DFT results

Pt2Ta (Immm) | PBEsol+SOC (remark: doubtful: it includes the strain energy of another functional's geometry) | formation enthalpy -0.73 eV atom⁻¹
CrCoGe (P63/mmc) | r²SCAN | formation enthalpy -0.05 eV atom⁻¹
YInSc2N4 (Cmmm) | PBEsol | cell volume per atom 12.4 Å³ per atom
Ba2SrBr6 (P-62m) | HSE06 | calculated energy gap 4.78 eV
Li5NBr2 (Immm) | LDA | lowest optical-branch frequency at the BZ center (negative for an imaginary mode) 84.89 cm^-1
Ti4NO (P2/m) | HSE06 | cell volume per atom 12.0 Å³ per atom
CoHfP (P-62m) | MACE-MPA-0 (machine-learned potential) | K_0 223 GPa
InCu2Sr2Si (P4mm) | HSE06 | lowest optical-branch frequency at the BZ center (negative for an imaginary mode) 38.27 cm^-1
TiNbSi2 (Immm), on the lattice of TiVSi2 | PBEsol | density of states within about 0.2 eV of the Fermi energy 0.505 states/eV per atom | mean Fermi velocity ⟨v_F⟩ 5.381 10⁵ m/s | direction-averaged Drude plasma frequency 6.003 eV | ⟨ρλ⟩ (orientational average) 9.102 10⁻¹⁶ Ω m²
Cu8PtNi (P4/m), (001) in-plane biaxial strain of +1.6% | r²SCAN (remark: doubtful) | density of states within about 0.2 eV of the Fermi energy 0.419 states/eV per atom
LaY2LuO6 (P3m1) | r2SCAN+D3(BJ) | low-frequency dielectric constant 20.3
FeTa3 (P4/mmm) | PBEsol | density of states within about 0.2 eV of the Fermi energy 0.656 states/eV per atom | mean Fermi velocity ⟨v_F⟩ 4.952 10⁵ m/s | spin polarisation near the Fermi level 19.52 % | maximum local spin moment 0.825 μB
lonsdaleite Ge | HSE06 | calculated direct gap E_g,dir 0.444 eV
Sn2Pb3Si3 (Cmm2), -1% biaxial strain in the (001) plane | PBEsol | cell volume per atom 30.3 Å³ per atom
B5N4P (I-4m2) | r²SCAN | cell volume per atom 6.9 Å³ per atom
β-TaNO, (010) in-plane biaxial strain of +0.8% | r²SCAN | cell volume per atom 10.8 Å³ per atom; vs experiment: unstrained TaNO (P21/c): volume = 10.66 Å³/atom (diffraction)
Cs2SeN2 (R-3m) | DD-RSH-CAM | calculated energy gap 2.91 eV
AlNiCo2 (P4/mmm) | MACE-MPA-0 (machine-learned potential) | cell volume per atom 11.3 Å³ per atom
AlGaPSb (P-4m2) | MS2 (remark: doubtful: it includes the strain energy of another functional's geometry) | formation enthalpy -0.31 eV atom⁻¹
Sb2Te3 (Fdd2) | LDA (remark: doubtful: it includes the strain energy of another functional's geometry) | formation enthalpy 0.01 eV atom⁻¹; vs experiment: Sb2Te3 (rhombohedral, R-3m): formation enthalpy = -56.5 kJ/mol (298 K)
BeKP (P-6m2) | HSEsol | calculated direct gap E_g,dir 1.982 eV
Ca2CdSbBi (Cmc21), with the lattice vectors of Ca2MgSbBi | HSE06 | calculated energy gap 0.69 eV
CdY2PbO6 (R3) | PBEsol | low-frequency dielectric constant 15.8
Ga2Y (P63/mmc), with the lattice vectors of CaGa2 | PBEsol | ρ_0λ within the basal plane 15.88 10⁻¹⁶ Ω m² | out-of-plane (c-axis) ρλ product 11.88 10⁻¹⁶ Ω m²
AlGaInP3 (Pmm2) | PBEsol (remark: without LO-TO splitting) | highest-frequency Γ mode without LO–TO splitting 437 cm^-1
MoWTaHf (Pm) | r²SCAN | cell volume per atom 17.5 Å³ per atom
MgVO3 (Cmcm), -1% uniaxial strain along [001] | HISS | calculated energy gap 5.49 eV
MnCu4In (F-43m) | r²SCAN | formation enthalpy -0.06 eV atom⁻¹
SbFeO3 (Pm) | PBEsol (remark: not the ground state) | cell volume per atom 13.4 Å³ per atom
Ta2NiO6 (C2/m) | r²SCAN (remark: doubtful) | directionally averaged hole effective mass (harmonic mean) 1.275 m0
Zn3HgCdS3Te2 (Cm) | r²SCAN | lowest optical-branch frequency at the BZ center (negative for an imaginary mode) 24.14 cm^-1
Ti2In2O7 (C2/m), (001) plane strained biaxially by -3%, remaining dimensions unchanged | CAM-B3LYP+SOC | lowest optical-branch frequency at the BZ center (negative for an imaginary mode) 86.09 cm^-1